Computed values

With DFT (PBEsol), we obtain for orthorhombic ZnIn₂Se₂S₂ (space group Cmm2) a CBM effective mass of 0.14 m_e.
When GeO2 (P3121) is measured, the band gap is 6.6 eV (hexagonal, quartz type). With HSE06 hybrid DFT, we obtain for alpha-quartz GeO₂ a theoretical bandgap energy of 5.48 eV.
Calculations on the (110) tetragonal TiNb₂Mo₃ surface (space group P4/mmm) (9.0 Å slab) with DFT (PBEsol) yield an electron work function of 4.56 eV.
With HSE06+D3, we obtain for orthorhombic SiTe (space group Cmc2₁) a volume per atom of 28.9 Å3/atom.
With BEEF-vdW, we obtain for tetragonal Ni₂RhAl₄ (space group I4/mmm) a DOS within ~0.4 eV of EF of 0.803 states/eV per atom.
Calculations on palladium-site nickel in tetragonal Be₁₂Pd (space group I4/mmm) (1 out of 4) with r²SCAN+rVV10 yield a DOS within ~0.4 eV of EF of 0.158 states/eV per atom.
Experiment gives undoped BaSF (C2/m) a band gap of 2.7 eV (optical reflectance). Calculations on barium-site cesium in monoclinic BaSF (space group C2/m) (1 out of 8) with DFT (PBEsol) yield a theoretical largest energy gap near the Fermi level of 2.348 eV and a theoretical E_LUMO − E_HOMO of 0.000 eV.
Calculations on tin-site aluminum in orthorhombic Pd₂Sn (1 out of 8) with MS-B86bl yield a DOS within ~0.4 eV of EF of 0.327 states/eV per atom.
With HSE12s, we obtain for Cu2GeSTe2 (space group Cm) a theoretical bandgap energy of 0.00 eV.
Calculations on tetragonal IrAu₂Zn₅ (space group I4/mmm) with MACE-MPA-0 (machine-learned potential) yield a lowest ω_opt(Γ) (< 0 if imaginary) of 46.89 cm^-1.
Calculations on the (001) surface of Y2SnTe4 (space group C2/m) (20.3 Å film) with HSE06 hybrid DFT yield an ionization potential of 5.40 eV.
With rev-vdW-DF2, we obtain for the (001) surface of Ti3Rh (space group Cmcm) (13.1 Å film) an electron work function of 4.36 eV.
With HSE06 hybrid DFT, we obtain for a neutral interstitial helium atom in trigonal KInW₂O₈ (space group P3̄m1) (36-site supercell, all Δμ = 0 relative to the elemental phases) a formation energy of 0.09 eV.
With r2SCAN meta-GGA, we obtain for aluminum-site zinc in tetragonal ordered In₀.₄Ga₀.₂Al₀.₄As (space group I4̄m2) (1 out of 6) a substitution energy E_sub of 1.28 eV.
Calculations on a neutral H vacancy (6-fold site) in Cs3PdH5 (space group P4/mbm) (36-atom cell) with r2SCAN meta-GGA yield a net spin magnetisation per cell of 1 μ_B and a largest atomic spin magnetic moment of 0.026 μ_B.
With DFT (PBEsol), we obtain for tetragonal CaMg₅Y₄ (space group P4/mmm) a volume per atom of 27.2 Å3/atom.